Simulation summary

Cd3Hg2S5 (space group I-4m2) by Stillinger-Weber (force field) → average volume per atom 25 Å^3/atom
orthorhombic AuKS (space group Cmcm) by GW (G0W0 from PBE) → calculated E_g^dir 3.419 eV
hexagonal Co₂Nb (space group P6₄22), at 4.5 GPa by optB88-vdW → magnetic moment per atom 0.1 μ_B/atom
monoclinic PtCrTe₄ (space group P2/m) by r2SCAN → calculated energy band gap 0.0 eV
orthorhombic ordered Cd₀.₅Zn₀.₅F₂ (space group Cmmm), at 6 GPa by GLLB-SC → calculated E_g^dir 5.980 eV
CuAu-ordered In₀.₅Ga₀.₅Sb by PBEsol → B_0 47 GPa
monoclinic TaAs₂ (space group C2/m), +1.6% biaxial strain in the (010) plane, other dimensions held by PBEsol → mean nearest-neighbour distance 2.628 angstrom, shortest center-to-vertex distance in the Ta coordination polyhedron 2.676 angstrom, maximum first-shell Ta–neighbour separation r_max 3.373 angstrom
fcc Cu by revPBE → average volume per atom 12 Å^3/atom [lab value: volume 11.58 Å³/atom (diffraction)]
cubic BiLiPd₂ (space group Fm3̄m) by PBEsol → lowest Γ-point phonon frequency excluding acoustic modes (imaginary reported as negative) 92.91 cm⁻¹
trigonal VAgBaF₆ (space group P3̄1c) by r2SCAN → calculated band gap on the k-point mesh, which may exceed the true gap (0 if below 0.1 eV) 1.12 eV
In6Ga2Te3Se5 (space group Pm), +1% biaxial strain in the (001) plane by r2SCAN+D3(BJ) → average volume per atom 31 Å^3/atom
cubic Laves phase W₂Hf by PBE → unit cell dimension a 7.619 angstrom, mass density 16.41 g/cm^3, mean nearest-neighbour distance 2.849 angstrom [lab value: a = 7.556 Å (MgCu2 type), density 16.8 g/cm³ (approximate)]